Within PBE, SnSiO4 (C2221) (+0.8% uniaxial strain along [100]) is found to have a static dielectric constant of 5.3.
calcium difluoride (CaF$_2$) (#225) was studied in PBE, where its static dielectric constant equals 8.6. Measurements on it find a static permittivity of 6.81 (cubic, single crystal, 300 K).
BaZnF4 (Cmc21) (-0.5% uniaxial strain along [100]) was studied in r2SCAN, where its static dielectric constant equals 11.9.
Within LDA, ilmenite cadmium metatitanate (#148) is found to have a static dielectric constant of 20.7. When it is measured, the static permittivity is 27 (powder, in the basal plane, infrared reflectance).
GaScN2 (P3m1) (on the lattice of GaAlN2) was studied in PBE, where its static dielectric constant equals 10.9.
aluminium arsenide (AlAs) was studied in PBEsol, where its static dielectric constant equals 11.5. When AlAs (F-43m) is measured, the static permittivity is 10.06 (300 K).
AlB$_2$N$_3$ (#8) (+1% uniaxial deformation along [001]) was studied in PBE, where its static dielectric constant equals 8.6.
hafnium(IV) silicate (HfSiO$_4$) (#216) ((111) biaxial strain, ε$_∥$ = +2%, ε$_⊥$ = 0) was studied in PBE, where its static dielectric constant equals 4.0. Experimentally, unstrained HfSiO4 (amorphous) has a static permittivity of 15.
cubic caesium hexafluoroaluminate (+1% uniaxial deformation along [111]) was studied in r2SCAN, where its static dielectric constant equals 9.4.
Within PBEsol, sinoite (disilicon dinitride oxide) (under biaxial strain of -4.5% in the (001) plane) is found to have a static dielectric constant of 6.3. Experiment gives unstrained Si2N2O (orthorhombic, Cmc21) a static permittivity of 6.1 (ceramic, sintered with Li2O additive).
monoclinic hafnium dioxide was studied in PBE, where its static dielectric constant equals 18.7. In the lab, HfO2 (P21/c) shows a static permittivity of 18 (monoclinic, 298 K, approximate).
Within PBEsol, TiSiC$_2$ (#160) is found to have a static dielectric constant of 20.1.
Within PBEsol, ordered Sc$_{0.5}$In$_{0.5}$N (#123) (remark: doubtful) is found to have a static dielectric constant of 62.6.
LiI (P63mc) (-0.75% biaxial strain in the (0001) plane) was studied in PBEsol, where its static dielectric constant equals 5.0. Experimentally, unstrained LiI (Fm-3m) has a static permittivity of 16.85.
Within PBE, zinc-blende cadmium(II) sulfide (under biaxial strain of +0.75% in the (111) plane) (remark: doubtful) is found to have a static dielectric constant of 10.5. In the lab, unstrained CdS (wurtzite, zincblende) shows a static permittivity of 8.9 (300 K).
Within PBEsol, SnCdLi$_2$S$_4$ (#31) ((001) biaxial strain, ε$_∥$ = +3.6%, ε$_⊥$ = 0) is found to have a static dielectric constant of 8.5.
Within PBEsol, ordered Hf$_{0.5}$Zr$_{0.5}$O$_2$ (#88) (under biaxial strain of +1.5% in the (001) plane) is found to have a static dielectric constant of 128.8. In experiments on Hf0.5Zr0.5O2 (alloy, Pca21), the static permittivity is 33.66 (at 100 kHz, 12 nm ALD ferroelectric film between TiN electrodes, annealed at 500 °C, from butterfly-shaped voltage sweep, capacitance-voltage).
Within PBE+D3(BJ), ordered W$_{0.5}$Mo$_{0.5}$S$_2$ (#187) (under biaxial strain of -1% in the (0001) plane) is found to have a static dielectric constant of 12.2.
LuYO$_3$ (#156) (uniaxial ε_[0001] = +2.4%, ε$_⊥$ = 0) was studied in PBEsol, where its static dielectric constant equals 21.1.
beta-magnesium dihydride (#205) was studied in PBEsol, where its static dielectric constant equals 32.0.
ScYSi$_2$O$_7$ (#5) was studied in PBEsol, where its static dielectric constant equals 10.1.
ordered MgSn$_{0.5}$Si$_{0.5}$N$_2$ (#82) (+1.6% uniaxial deformation along [001]) was studied in PBE, where its static dielectric constant equals 9.7.
Within PBEsol, ordered Cd$_{0.5}$Zn$_{0.5}$S (#156) is found to have a static dielectric constant of 9.4.
wurtzite cadmium(II) telluride (#186) was studied in PBE (remark: doubtful), where its static dielectric constant equals 12.0. When CdTe (phase not stated) is measured, the static permittivity is 10.6 (297 K, component 11, from infrared measurement).